Computed values

formula, space group, case, theory, remark, result, experiment
HfNiGa, I4mm, -, optPBE-vdW, -, volume 15.6 Å³/atom, -
ordered Mg0.5Zn0.5O, P-3m1, at 20 GPa, r2SCAN, -, volume 8.7 Å³/atom, -
ZrIrCuIn, F-43m, -, optB88-vdW, -, formation energy -0.41 eV/atom, -
SrAl2C2, P-3m1, +1% biaxial strain in the (0001) plane, HSE06, -, calculated band gap 1.15 eV, -
CrMoRu, Imma, -, PBEsol, -, longitudinal speed of sound in a polycrystal 6.519 km/s; transverse speed of sound in a polycrystal 3.409 km/s; elastic Debye temperature 476.1 K, -
InGa3N3As, Cm, +2% biaxial strain in the (010) plane, HSE06, -, volume 15.1 Å³/atom, -
Mo2GaC MAX phase, -, -, HSEsol, -, density of states within about 0.2 eV of the Fermi level 0.444 states/eV per atom, -
LaHfIr2, P4/mmm, -, PBEsol, -, phonon-limited resistivity at 300 K 45.7 μΩ cm, -
wurtzite BSb, -, -, HSEsol, -, calculated smallest direct gap 1.950 eV, -
Ga2In2As3Sb, Fmm2, -, r2SCAN, -, density 5.493 g/cm³; mean distance to the nearest neighbour 2.544 Å; lattice constant a 8.453 Å; lattice constant b 8.488 Å; lattice constant c 12.06 Å; mean distance from In to its 4 nearest neighbours 2.670 Å, -
KBaTi2O6, Fm-3m, -, PBEsol, -, bulk modulus 168 GPa, -
MnRu2Bi, Fm-3m, on the lattice of MnRu2Sb, LDA, -, density of states within about 0.2 eV of the Fermi level 0.698 states/eV per atom; mean Fermi velocity 2.757 10⁵ m/s; spin polarisation near the Fermi level 94.15 %; largest spin moment on one atom 3.269 μB, -
MgCdHg3Te5, R3m, -, PBEsol, -, bulk modulus 40 GPa, -
Pt2P3N, P21, -3% uniaxial strain along [010], r2SCAN, -, longest distance from Pt to its first shell of neighbours 2.434 Å; mean transverse strain 0.667 %, -
orthorhombic InVO4, -, -1.5% biaxial strain in the (100) plane, r2SCAN, -, lowest optical phonon at the zone centre (negative if imaginary) 106.1 cm⁻¹; mean electronic relative permittivity 3.900; long-wavelength refractive index (mean over directions) 1.975, -
AlInGa2S4Se2, P1, -, PBEsol, doubtful: it relaxed to a cell whose proportions differ from the given one's by over 8%, static dielectric constant 10.8, -
BeHgCdTe3, Imm2, -, GAM, -, hole mass (harmonic mean over directions) 0.120 m_e, -
ordered Ge0.25Si0.75, Pmma, -1% uniaxial strain along [100], PBEsol, -, "energy relative to the unstrained cell 1.001 meV/atom; uniaxial stress, positive in tension -1.554 GPa", -
Sn4GeSi3, R3m, -, SevenNet-l3i5 (machine-learned potential), without LO-TO splitting, highest zone-center phonon frequency 400 cm-1, -
HgTe, P4_2/mnm, -, LDA, -, calculated band gap 0.00 eV, HgTe (F-43m): band gap 0.0 eV (300 K)
SnO2, C2/m, -, PBEsol, doubtful, static dielectric constant 12.5, "SnO2 (cassiterite, P42/mnm): static permittivity 14 (natural mineral grains)"
Hf2CoZnGe2, P3m1, -, HISS+SOC, -, volume 15.8 Å³/atom, -
K2SnCl6, P-3m1, -, r2SCAN+rVV10, -, volume 26.8 Å³/atom, K2SnCl6 (P4/mnc): volume 27.61 Å³/atom (diffraction)
AgSn, Cmcm, -, HSE06, -, density of states within about 0.2 eV of the Fermi level 0.322 states/eV per atom, -